{"formula": "GaBPSb", "sg": "P3m1", "case": "-0.8% equibiaxial strain in (10-10)", "xc": "HSE06@PBE", "computed band gap [eV]": 1.1}
{"formula": "lead strontium tin selenide (PbSrSn2Se6)", "sg": "Imm2", "xc": "AM05", "computed band gap [eV]": 0.0}
{"formula": "ordered W0.75Mo0.25S1.5Se0.5", "sg": "P3m1", "case": "ε_[11-20] = +3%, uniaxial", "xc": "PBE+D3(BJ)", "volume [Å³ per atom]": 18}
{"formula": "Sn3Se2Te", "sg": "Immm", "xc": "PET-MAD-S 1.6 (machine-learned potential)", "remark": "without LO-TO splitting", "highest zone-center phonon frequency [cm⁻¹]": 115}
{"formula": "ordered AlP0.5As0.5", "sg": "R3m", "xc": "HSE06", "computed smallest direct gap [eV]": 2.921}
{"formula": "Cd5BeS3Se3", "sg": "P3m1", "xc": "MACE-MPA-0 (machine-learned potential)", "remark": "without LO-TO splitting", "highest zone-center phonon frequency [cm⁻¹]": 530}
{"formula": "K2TaNbO6", "sg": "P4/mmm", "case": "+2.4% uniaxial strain along [001]", "xc": "PET-OMat-S (machine-learned potential)", "remark": "without LO-TO splitting", "highest zone-center phonon frequency [cm⁻¹]": 699}
{"formula": "Hf2Ge2PI", "sg": "P4mm", "xc": "PET-OMat-S (machine-learned potential)", "bulk modulus [GPa]": 81}
{"formula": "titanium niobium carbide (TiNbC2)", "sg": "R-3m", "xc": "RPBE", "density of states within about 0.2 eV of the Fermi level [states/eV per atom]": 0.320, "mean Fermi velocity [10⁵ m/s]": 6.088}
{"formula": "GeC7", "sg": "P-43m", "xc": "PBE+D3(BJ)", "volume [Å³ per atom]": 7}
{"formula": "PbSiP2", "sg": "R3m", "case": "at p = 8 GPa", "xc": "rVV10", "change in volume [%]": -16.47}
{"formula": "PbSbAsO6", "sg": "P312", "case": "(0001) biaxial strain, ε∥ = +2%, ε⊥ = 0", "xc": "HSE06@PBE", "computed smallest direct gap [eV]": 3.315}
{"formula": "copper cobalt gallium oxide (CuCo2GaO4)", "sg": "C2/m", "xc": "PET-MAD-S 1.6 (machine-learned potential)", "remark": "without LO-TO splitting", "highest zone-center phonon frequency [cm⁻¹]": 664}
{"formula": "Na2SiO3", "sg": "Cmc2_1", "case": "(010) biaxial strain, ε∥ = +2%, ε⊥ = 0", "xc": "PBEsol", "energy relative to the unstrained cell [meV/atom]": 4.113, "mean in-plane stress, positive in tension [GPa]": 2.756}
{"formula": "low cristobalite (SiO2)", "lab value": "SiO2 (P42/mnm): optical gap 8.75 eV (single crystal, 290 K, optical absorption threshold)", "xc": "LDA", "computed smallest direct gap [eV]": 5.396}
{"formula": "ZnGeN2", "sg": "R3m", "lab value": "ZnGeN2 (Pna21): volume 11.40 Å³/atom (diffraction)", "xc": "PET-OMAD-S+D3(BJ) (machine-learned potential)", "volume [Å³ per atom]": 11}
{"formula": "Ni-Pt compound NiPt", "sg": "Pm-3m", "xc": "MEAM (force field)", "volume [Å³ per atom]": 13}
{"formula": "titanium vanadium oxide (TiVO4)", "sg": "I-4m2", "case": "+1.2% equibiaxial strain in (001)", "xc": "PBE", "volume [Å³ per atom]": 11}
{"formula": "Ge2SbGaS5", "sg": "P3m1", "xc": "LDA", "remark": "doubtful: the gap is so narrow that the bands may be inverted", "mean electron effective mass [electron masses]": 0.26}
{"formula": "BiNbC2", "sg": "P3m1", "xc": "PBE+D3(BJ)", "density [g/cm³]": 7.825, "mean distance to the nearest neighbour [Å]": 2.170, "lattice constant a [Å]": 3.587, "lattice constant c [Å]": 18.62, "mean distance from the Nb site to its first shell of neighbours [Å]": 2.114}
{"formula": "gold bismuth hydride (AuBiH4)", "sg": "Cmmm", "case": "at p = 3 GPa", "xc": "optB88-vdW", "density of states within about 0.2 eV of the Fermi level [states/eV per atom]": 0.232}
{"formula": "ordered Mg0.5Cd0.5SnO3", "sg": "R3", "case": "-1% equibiaxial strain in (0001)", "xc": "HSE06@PBE", "computed band gap [eV]": 3.4}
{"formula": "CoNiSi2", "sg": "P4/mmm", "case": "-1.2% biaxial strain in the (100) plane", "xc": "PET-OMat-S (machine-learned potential)", "energy relative to the unstrained cell [meV/atom]": 0.898, "mean in-plane stress, positive in tension [GPa]": -1.021}
{"formula": "barium lead tin oxide (Ba2PbSnO6)", "sg": "P4/mmm", "xc": "PBE", "formation energy [eV per atom]": -1.9}